Crystal  Symmetry  System  Functional  Result  lab value
SrRuO4F  No. 12  -  HISS  largest spin moment on one atom 0.458 μB  -
C54 TiGe2  Fddd  -1% biaxial strain in the (100) plane  LDA  lowest optical phonon at the zone centre (negative if imaginary) 91.51 cm⁻¹  -
InAl4PAs4  R3m  +1% biaxial strain in the (0001) plane  PET-OMat-S+D3(BJ) (machine-learned potential)  volume 23.6 Å³/atom  -
gallium selenide (GaSe)  No. 225  -  rev-vdW-DF2  formation energy -0.40 eV/atom  GaSe (phase not stated): formation enthalpy = -38.5 kcal/mol, or -0.835 eV/atom (298 K)
Sn3GeS2Se6  No. 156  biaxial ε_∥ = -0.8%, (0001) plane  MACE-MPA-0+D3(BJ) (machine-learned potential)  energy relative to the unstrained cell 1.246 meV/atom; mean in-plane stress, positive in tension -1.063 GPa  -
Ti2NbCN2  No. 44  -  PBEsol  longitudinal speed of sound in a polycrystal 9.406 km/s; transverse speed of sound in a polycrystal 5.586 km/s; elastic Debye temperature 857.2 K  -
K3Tl2InI6  Cm  -  PBEsol  longitudinal speed of sound in a polycrystal 2.191 km/s; transverse speed of sound in a polycrystal 1.110 km/s; elastic Debye temperature 106.4 K  -
ordered Ga0.6Al0.4N  No. 119  at p = 6 GPa  r2SCAN  lowest optical phonon at the zone centre (negative if imaginary) 144.2 cm⁻¹; mean lattice thermal conductivity at 300 K 122.2 W/(m K); lattice thermal conductivity across the c axis at 300 K 146.1 W/(m K); mean lattice thermal conductivity at 300 K with a single isotope of each element 135.1 W/(m K)  Ga0.6Al0.4N (alloy, P63mc): thermal conductivity = 25 W/(m K) (300 K, 0.7 um thick HVPE film on sapphire, 3-omega)
Mn2AlB2 MAB phase  Cmmm  -2% uniaxial strain along [100]  r2SCAN+rVV10  volume 8.8 Å³/atom  unstrained Mn2AlB2 (Cmmm): volume = 9.35 Å³/atom (diffraction)
In5PAs3Sb  R3m  -  HISS+SOC  computed band gap 0.00 eV  -
SrHgC2O6  No. 148  -  r2SCAN  formation energy -1.74 eV/atom  -
Pt2LiB  No. 164  -  PBEsol  formation energy -0.28 eV/atom  -
diniobium nitride (Nb2N)  No. 58  -  PBEsol+DMFT  largest lasting moment of a d shell in the paramagnet 0.050 μB; largest instantaneous moment of a d shell 1.679 μB; mass enhancement of the quasiparticles 1.095  -
KNa2SbSe3S  No. 8  -  PBEsol  computed smallest direct gap 1.236 eV  -
aluminum telluride (Al2Te3)  No. 9  -  r2SCAN  computed smallest direct gap 1.958 eV  Al2Te3 (hexagonal, P63mc): band gap = 2.2 eV
BaMg3O4  No. 221  -  PBEsol  shear modulus (Hill average) 61.63 GPa; Young's modulus (Hill average) 156.0 GPa; highest zone-centre vibration of the computed cell 556.1 cm⁻¹; Poisson's ratio (Hill average) 0.266; longitudinal speed of sound in a polycrystal 6.751 km/s; transverse speed of sound in a polycrystal 3.813 km/s  -